| Formula | Symmetry | System | observed | Functional | Result |
|---|---|---|---|---|---|
| NbPS | Immm | - | a = 3.438, b = 4.725, c = 11.88 Å (diffraction, on the paper's own axes) | DFT (PBEsol) | lattice constant a 3.390 Å; lattice constant b 4.685 Å; lattice constant c 11.90 Å |
| double perovskite OsLiBa2O6 | - | antimony-on-osmium substitution (Sb(Os)), 1/4 substitution | - | DFT-LDA | lattice constant a 8.022 Å; mean distance from the doped site to its 6 nearest neighbours 1.997 Å; change in volume per atom 1.619 % |
| Ga2ZnNa6 | C2/m | - | - | DFT (PBEsol) | lattice constant a 9.144 Å; lattice constant b 5.315 Å; lattice constant c 10.17 Å; density 2.423 g/cm³; mean distance to the nearest neighbour 2.881 Å; β of the conventional cell 108.1 ° |
| Ru4NbTaTi2 | P4/mmm | hafnium-on-titanium substitution (Hf(Ti)) (site 1 of 2), doped with 25% hafnium | - | r2SCAN meta-GGA | lattice constant a 4.432 Å; lattice constant c 6.273 Å; mean distance from the doped site to its 8 nearest neighbours 2.745 Å; change in volume per atom 1.793 % |
| GaNi6Si | P4/mmm | - | - | DFT (PBEsol) | lattice constant a 3.496 Å; lattice constant c 6.986 Å |
| Ga3AsSb2 | Imm2 | germanium-on-gallium substitution (Ge(Ga)) (next to 2 As and 2 Sb), 1/15 substitution | - | DFT (PBEsol) | lattice constant a 4.267 Å; lattice constant b 12.67 Å; lattice constant c 5.960 Å; mean distance from the doped site to its 4 nearest neighbours 2.625 Å; change in volume per atom 0.746 % |
| Al4NiPt | I422 | silver-on-nickel substitution (Ag(Ni)), doped with 12.5% silver | - | DFT (PBE) | lattice constant a 6.038 Å; lattice constant c 5.099 Å; mean distance from the doped site to its 10 nearest neighbours 2.735 Å; change in volume per atom 1.419 % |
| GaAl3N3P | P3m1 | - | - | DFT (PBE) | lattice constant a 3.300 Å; lattice constant c 10.88 Å; density 3.619 g/cm³; mean distance to the nearest neighbour 1.978 Å; shortest distance between two atoms 1.917 Å |
| BaS2 (barium disulfide) | C2/c | - | a = 9.299, b = 4.736, c = 8.993 Å (diffraction, on the paper's own axes) | r2SCAN meta-GGA | lattice constant a 9.354 Å; lattice constant b 4.785 Å; lattice constant c 9.074 Å |
| Al2Ti | I4_1/amd | lead-on-aluminum substitution (Pb(Al)) (next to 6 Al and 6 Ti), 1/16 substitution | - | DFT (PBE) | lattice constant a 4.002 Å; lattice constant c 24.56 Å; mean distance from the doped site to its 12 nearest neighbours 2.928 Å; change in volume per atom 2.802 % |
| TiSiC2 | P3m1 | Sb substituting for Si (site 4 of 4), 1 in 12 | - | r2SCAN meta-GGA | lattice constant a 3.204 Å; lattice constant c 21.44 Å; mean distance from the doped site to its 4 nearest neighbours 2.112 Å; change in volume per atom 1.765 % |
| Pb3La5 | P6_3/mcm | strontium-on-lanthanum substitution (Sr(La)) (8-fold site), 1/20 substitution | - | r2SCAN meta-GGA | lattice constant a 9.585 Å; lattice constant c 7.174 Å; mean distance from the doped site to its 8 nearest neighbours 3.524 Å; change in volume per atom 0.415 % |
| ordered PtS0.5Se1.5 | Pm | indium-on-platinum substitution (In(Pt)) (next to 2 S and 4 Se), doped with 12.5% indium | - | PBE+D3(BJ) | lattice constant a 4.904 Å; lattice constant b 3.753 Å; lattice constant c 6.471 Å; mean distance from the doped site to its 6 nearest neighbours 2.671 Å; change in volume per atom 3.450 % |
| NaCl-type rubidium iodide | - | selenium-on-iodine substitution (Se(I)), 1/16 substitution | - | DFT (PBE) | lattice constant a 7.465 Å; mean distance from the doped site to its 6 nearest neighbours 3.660 Å; change in volume per atom -0.805 % |
| Ta4ZrC5 | R-3m | - | - | r2SCAN meta-GGA | lattice constant a 3.187 Å; lattice constant c 39.03 Å |
| Zn2SSe | P-4m2 | In substituting for Zn (next to 4 S), 1 in 16 | - | r2SCAN meta-GGA | lattice constant a 3.949 Å; lattice constant c 11.13 Å; mean distance from the doped site to its 4 nearest neighbours 2.612 Å; change in volume per atom 2.852 % |
| AlGaPAs | Pmm2 | selenium-on-phosphorus substitution (Se(P)), doped with 12.5% selenium | - | r2SCAN meta-GGA | lattice constant a 3.984 Å; lattice constant b 3.937 Å; lattice constant c 5.557 Å; mean distance from the doped site to its 4 nearest neighbours 2.550 Å; change in volume per atom 1.123 % |
| B6P (boron subphosphide) | R-3m | sulfur-on-phosphorus substitution (S(P)), 1/4 substitution | - | r2SCAN meta-GGA | lattice constant a 5.964 Å; lattice constant c 11.99 Å; mean distance from the doped site to its 3 nearest neighbours 1.882 Å; change in volume per atom 0.879 % |
| YSm | P-6m2 | - | - | DFT (PBEsol) | lattice constant a 3.579 Å; lattice constant c 11.59 Å |
| HfSnS4 | C2/m | - | - | PBE+D3(BJ) | lattice constant a 23.89 Å; lattice constant b 3.624 Å; lattice constant c 6.359 Å; density 5.293 g/cm³; mean distance to the nearest neighbour 2.547 Å; β of the conventional cell 104.1 ° |
| ordered Ga0.5Al0.5N | P3m1 | silicon-on-nitrogen substitution (Si(N)) (site 6 of 6), 1/24 substitution | - | r2SCAN meta-GGA | lattice constant a 3.160 Å; lattice constant c 15.64 Å; mean distance from the doped site to its 4 nearest neighbours 2.206 Å; change in volume per atom 3.372 % |
| CaGa2Sb2 | R-3m | - | - | DFT (PBE) | lattice constant a 4.350 Å; lattice constant c 26.37 Å; density 4.877 g/cm³; mean distance to the nearest neighbour 2.739 Å; shortest distance between two atoms 2.484 Å |
| MoSSe | P3m1 | - | MoSSe (P3m1): a = 3.25 Å (film, 1 layer, 13 K, STM height profile) | PBE+D3(BJ) | lattice constant a 3.210 Å; lattice constant c 24.77 Å |
| SnSSe | P3m1 | chlorine-on-sulfur substitution (Cl(S)) (site 3 of 3), 1/12 substitution | - | PBE+D3(BJ) | lattice constant a 3.761 Å; lattice constant c 17.83 Å; mean distance from the doped site to its 3 nearest neighbours 2.783 Å; change in volume per atom 0.642 % |